DFT results

Mg2Si2PSb3 (C2) | OFR2 | electron effective mass: 0.29 m_e
tetragonal HfTiCu (I4mm, #107) | HSE06 | formation energy: -0.10 eV per atom
rhombohedral MgHgZn$_{3}$Te$_{5}$ (R3m, #160) | MACE-MPA-0 (machine-learned potential) | elastic stiffness coefficient c$_{44}$: 14.62 GPa | Poisson's ratio from the Hill-averaged bulk and shear moduli: 0.316 | polycrystalline longitudinal elastic wave velocity v$_{l}$: 3.404 km/s | transverse elastic wave velocity in the polycrystal: 1.767 km/s | Debye temperature from elastic wave velocities: 185.1 K
LuCuOS (R-3m) | PBEsol (remark: without LO-TO splitting) | highest optical phonon frequency at Γ: 481 cm^-1
orthorhombic V$_{2}$MoO$_{8}$ (Cmm2, #35), uniaxial strain ε = -1% along [001] | r2SCAN | unit cell dimension a: 3.646 Å | b lattice parameter: 19.17 Å | c: 4.103 Å | density: 3.774 g cm⁻³ | mean distance to the closest neighbouring atom: 1.720 Å | smallest first-neighbour distance of vanadium: 1.581 Å; vs expt.: V2MoO8 (Cmm2): a = 3.62, b = 19.4, c = 4.13 Å (diffraction, on the paper's own axes)
SSeSn₃Te (#5) | PBEsol | maximum zone-centre vibrational frequency of the computational cell: 166.4 cm^-1
FeSbS (P21/c) | PET-OMAD-S (machine-learned potential) | isotropic shear modulus μ (Hill approximation): 83.37 GPa | Young's modulus E in the Hill approximation: 206.6 GPa | Poisson's ratio from the Hill-averaged bulk and shear moduli: 0.239 | polycrystalline longitudinal elastic wave velocity v$_{l}$: 5.785 km/s | transverse elastic wave velocity in the polycrystal: 3.387 km/s | Debye temperature from elastic wave velocities: 444.0 K
cubic SrScIr$_{4}$ (F$\bar{4}$3m, #216) | HSE06 | mean density of states in a window of roughly ±0.2 eV centred on E$_{F}$: 0.683 states/eV per atom
trigonal InGeCrF$_{6}$ (P3, #143) | DD-r2SCANH | magnetic moment: 0.33 μB per atom
SrFe2Sb2 (P-3m1) | HSE06 (remark: doubtful: it relaxed to a cell whose proportions differ from the given one's by over 8%) | minimum optical phonon frequency ω$_{min}$ at the Γ point (imaginary modes negative): -216.5 cm^-1
Ag2Cu (P63/mmc), on the lattice of Pt2Cu | TPSS | mean density of states in a window of roughly ±0.2 eV centred on E$_{F}$: 0.262 states/eV per atom
Cu2ZnPbSe4 (I-42m) | PBEsol (remark: without LO-TO splitting) | highest optical phonon frequency at Γ: 223 cm^-1
tetragonal Ru$_{2}$PtPd (P4/mmm, #123) | RPA@PBEsol (remark: doubtful: it includes the strain energy of another functional's geometry) | formation energy: 0.16 eV per atom
orthorhombic Na$_{4}$AgI$_{5}$ (Immm, #71) | r2SCAN (remark: without LO-TO splitting) | highest optical phonon frequency at Γ: 164 cm^-1
A15 V3Ir (Pm-3n), +2.25% shear strain between [001] and [110] | HSE06 | minimum optical phonon frequency ω$_{min}$ at the Γ point (imaginary modes negative): 147.1 cm^-1
tetragonal Ir$_{4}$Ga$_{3}$Ge (P4/mmm, #123) | PET-OMat-S (machine-learned potential) | elastic stiffness coefficient c$_{44}$: 46.86 GPa | Poisson's ratio from the Hill-averaged bulk and shear moduli: 0.371 | polycrystalline longitudinal elastic wave velocity v$_{l}$: 4.334 km/s | transverse elastic wave velocity in the polycrystal: 1.960 km/s | Debye temperature from elastic wave velocities: 270.0 K
orthorhombic ZnBiP (I2$_{1}$2$_{1}$2$_{1}$, #24) | MACE-MPA-0 (machine-learned potential) | incompressibility: 39 GPa
cubic CaGaH$_{5}$ (F$\bar{4}$3m, #216) | TASK | electron effective mass: 0.47 m_e
tetragonal Rh$_{2}$GaB$_{2}$ (I4/mmm, #139) | HSE06 | mean density of states in a window of roughly ±0.2 eV centred on E$_{F}$: 0.240 states/eV per atom
tetragonal Sr$_{2}$Li$_{2}$CoO$_{2}$S$_{2}$ (I4/mmm, #139), +1.5% axial strain along [001] at fixed cross-section | PBEsol+DMFT | largest persistent d-electron local moment in the paramagnet: 2.803 μ_B | largest instantaneous d-shell magnetic moment: 2.849 μ_B
tetragonal Mn$_{4}$Al$_{3}$GaGe$_{4}$ (I4mm, #107) | PBEsol | formation energy: -0.21 eV per atom
tetragonal MgCdHg$_{2}$Se$_{4}$ (I$\bar{4}$2m, #121), uniaxial strain ε = -1.6% along [100] | PBE0 | volume per atom: 28.4 Å³ per atom
rhombohedral Rb$_{2}$AuCl (R$\bar{3}$m, #166) | LDA | calculated band gap E$_{g}$: 2.56 eV
orthorhombic Rh$_{2}$Zr$_{3}$Cd (Fmmm, #69) | PET-MAD-S 1.6 (machine-learned potential) (remark: doubtful: it relaxed to a cell whose proportions differ from the given one's by over 8%) | volume per atom: 21.4 Å³ per atom